{"compound": "cubic antiperovskite Mg₃NSb", "method": "PET-OMAD-S (machine-learned potential)", "isotropic shear modulus μ (Hill approximation) [GPa]": 57.43, "Hill-averaged Young's modulus [GPa]": 140.2, "elastic tensor component C11 [GPa]": 139.8, "elastic tensor component C12 [GPa]": 55.47, "elastic tensor component C44 [GPa]": 70.65, "Poisson's ratio (Hill)": 0.220}
{"compound": "BiGa₂AsO₈", "space_group": "Cmmm", "method": "DFT-PBEsol", "isotropic shear modulus μ (Hill approximation) [GPa]": 88.95, "Hill-averaged Young's modulus [GPa]": 229.5, "Poisson's ratio (Hill)": 0.290, "aggregate compressional wave velocity VP [km/s]": 6.492, "transverse wave speed cT in a polycrystalline solid [km/s]": 3.529, "Debye characteristic temperature from elastic data [K]": 532.2}
{"compound": "ZrBaS₃", "space_group": "C2/m", "measured": "ZrBaS3 (Pnma): Young's modulus 84.2 GPa (single crystal, nanoindentation)", "method": "PET-OMAD-S (machine-learned potential)", "isotropic shear modulus μ (Hill approximation) [GPa]": 19.29, "Hill-averaged Young's modulus [GPa]": 49.98, "Poisson's ratio (Hill)": 0.295, "aggregate compressional wave velocity VP [km/s]": 3.910, "transverse wave speed cT in a polycrystalline solid [km/s]": 2.107, "Debye characteristic temperature from elastic data [K]": 240.1}
{"compound": "WPt2Ni", "space_group": "I4/mmm", "method": "PET-OMat-S (machine-learned potential)", "isotropic shear modulus μ (Hill approximation) [GPa]": 96.47, "Hill-averaged Young's modulus [GPa]": 257.6, "elastic tensor component C11 [GPa]": 330.0, "elastic tensor component C12 [GPa]": 239.1, "elastic tensor component C13 [GPa]": 212.9, "elastic tensor component C33 [GPa]": 358.2}
{"compound": "AlGaTe₂", "space_group": "P6̄m2", "method": "rVV10", "isotropic shear modulus μ (Hill approximation) [GPa]": 14.85, "Hill-averaged Young's modulus [GPa]": 37.40, "elastic tensor component C11 [GPa]": 66.62, "elastic tensor component C12 [GPa]": 19.62, "elastic tensor component C13 [GPa]": 11.38}
{"compound": "SrCa5Ge2O2", "space_group": "I4/mmm", "method": "DFT-PBEsol", "isotropic shear modulus μ (Hill approximation) [GPa]": 50.77, "Hill-averaged Young's modulus [GPa]": 119.1, "largest normal-mode wavenumber at the simulation cell's Brillouin-zone center [cm-1]": 399.0, "Poisson's ratio (Hill)": 0.173, "aggregate compressional wave velocity VP [km/s]": 5.928, "transverse wave speed cT in a polycrystalline solid [km/s]": 3.727}
{"compound": "BaPdO3", "space_group": "C2/m", "method": "DFT-PBEsol", "isotropic shear modulus μ (Hill approximation) [GPa]": 30.80, "Hill-averaged Young's modulus [GPa]": 82.20, "total-energy difference E − E_P63mc [meV per atom]": 0.75, "Poisson's ratio (Hill)": 0.335, "aggregate compressional wave velocity VP [km/s]": 4.323}
{"compound": "Pt₂Ir₃La", "space_group": "P6/mmm", "method": "MACE-MPA-0 (machine-learned potential)", "isotropic shear modulus μ (Hill approximation) [GPa]": 88.17, "Hill-averaged Young's modulus [GPa]": 231.8, "elastic tensor component C11 [GPa]": 303.4, "elastic tensor component C12 [GPa]": 155.7, "elastic tensor component C13 [GPa]": 141.5, "elastic tensor component C33 [GPa]": 402.6}
{"compound": "RuSbS", "space_group": "P21/c", "method": "DFT-r2SCAN", "isotropic shear modulus μ (Hill approximation) [GPa]": 97.04, "Hill-averaged Young's modulus [GPa]": 237.6, "Poisson's ratio (Hill)": 0.224, "aggregate compressional wave velocity VP [km/s]": 5.979, "transverse wave speed cT in a polycrystalline solid [km/s]": 3.565}
{"compound": "VZnAgS₂O₂", "space_group": "C2", "method": "PET-OMAD-S (machine-learned potential)", "isotropic shear modulus μ (Hill approximation) [GPa]": 12.04, "Hill-averaged Young's modulus [GPa]": 31.79, "largest normal-mode wavenumber at the simulation cell's Brillouin-zone center [cm-1]": 805.7, "mixing energy relative to AgZnVO₄ and AgZnVS₄ in the I4̄ structure [meV per atom]": -14.30, "Poisson's ratio (Hill)": 0.320, "aggregate compressional wave velocity VP [km/s]": 3.313}
{"compound": "Rb₂Sb₂STe₂Se", "space_group": "P1", "method": "DFT-PBEsol", "isotropic shear modulus μ (Hill approximation) [GPa]": 4.70, "Hill-averaged Young's modulus [GPa]": 12.44, "largest normal-mode wavenumber at the simulation cell's Brillouin-zone center [cm-1]": 323.5, "Poisson's ratio (Hill)": 0.322, "aggregate compressional wave velocity VP [km/s]": 2.027, "transverse wave speed cT in a polycrystalline solid [km/s]": 1.039}
{"compound": "Mg4PtAu3Sb4", "space_group": "P-43m", "method": "PET-OMAD-S (machine-learned potential)", "isotropic shear modulus μ (Hill approximation) [GPa]": 31.23, "Hill-averaged Young's modulus [GPa]": 82.84, "largest normal-mode wavenumber at the simulation cell's Brillouin-zone center [cm-1]": 234.6, "mixing energy relative to MgPtSb and MgAuSb in the F4̄3m structure [meV per atom]": -14.45, "Poisson's ratio (Hill)": 0.326, "aggregate compressional wave velocity VP [km/s]": 3.736}
{"compound": "ScCaSe₂", "space_group": "P4/mmm", "method": "PET-OMAD-S (machine-learned potential)", "isotropic shear modulus μ (Hill approximation) [GPa]": 41.14, "Hill-averaged Young's modulus [GPa]": 103.1, "elastic tensor component C11 [GPa]": 118.7, "elastic tensor component C12 [GPa]": 70.05, "elastic tensor component C13 [GPa]": 20.60, "elastic tensor component C33 [GPa]": 166.6}
{"compound": "NbMoNiAl", "space_group": "F-43m", "method": "PET-OMat-S (machine-learned potential)", "isotropic shear modulus μ (Hill approximation) [GPa]": 59.99, "Hill-averaged Young's modulus [GPa]": 161.5, "elastic tensor component C11 [GPa]": 233.9, "elastic tensor component C12 [GPa]": 145.6, "elastic tensor component C44 [GPa]": 73.70, "Poisson's ratio (Hill)": 0.346}
{"compound": "PdCuV₆", "space_group": "Pm3̄", "method": "SevenNet-0 (machine-learned potential)", "isotropic shear modulus μ (Hill approximation) [GPa]": 45.37, "Hill-averaged Young's modulus [GPa]": 125.7, "elastic tensor component C11 [GPa]": 254.7, "elastic tensor component C12 [GPa]": 145.4, "elastic tensor component C44 [GPa]": 40.08, "Poisson's ratio (Hill)": 0.385}
{"compound": "Zn₂GeSiSb₄", "space_group": "I4̄", "method": "PET-OMAD-S+D3(BJ) (machine-learned potential)", "isotropic shear modulus μ (Hill approximation) [GPa]": 27.55, "Hill-averaged Young's modulus [GPa]": 71.25, "elastic tensor component C11 [GPa]": 81.20, "elastic tensor component C12 [GPa]": 45.73, "elastic tensor component C13 [GPa]": 45.72, "elastic tensor component C33 [GPa]": 80.05}